Computed values

Compound  Symmetry  System  Functional  Cell volume per atom [Å³ per atom]  measured
TiZr3O8  #42  no spin  r2SCAN  11.1  -
Sn4Cu4La3  #71  -  r2SCAN  22.9  -
SnZrHf2N  #63  -  r2SCAN  17.8  -
Ti4Zr4Pb7RaO24  #42  -  r2SCANh  13.6  -
BiRuO5  P1  -  r2SCAN+rVV10  15.8  -
Zn8Cd16TeSe16S7  #6  -  HSEsol  25.1  -
rhodochrosite (MnCO3)  R-3c  -  HSE06  10.4  volume = 10.29 Å³/atom (295 K, diffraction)
Al2ZnGeN4  #31  -  HSE06  10.9  -
RuAl8Be8Si7N24  #1  -  r2SCAN  9.1  -
TiZr2O6  #60  -  r2SCAN  10.9  -
Ga2BaB2O7  #63  -  HSE06  12.5  volume = 12.36 Å³/atom (diffraction)
In3Cu3O8  #14  -  r2SCAN  12.1  -
CoLa2CaO6  #148  -  r2SCAN  12.8  -
YAlSi  Cmcm  -  r2SCAN  19.6  volume = 19.57 Å³/atom (diffraction)
Al6Ni5  #164  -  r2SCAN  12.6  -
Al2Nb3C  #213  -  PBEsol  14.6  -
dysprosium sesquiselenide (Dy2Se3)  #62  -  HSE06+D3  23.1  -
Sr6La2Al5Ta3O24  R-3m  -  HSE06  11.5  -
trigonal dititanium carbide  #166  no spin  r2SCAN  13.2  -
MoMg3O6  #148  -  r2SCAN  10.8  -
ZnPd7Sr2P3  #119  -  r2SCAN  17.5  -
Sc2Zr3C4  C2/m  -  PBEsol  14.2  -
AlMgSi  #62  -  r2SCAN  17.4  -
RuHf7Zn16O32  #12  -  r2SCANh  12.5  -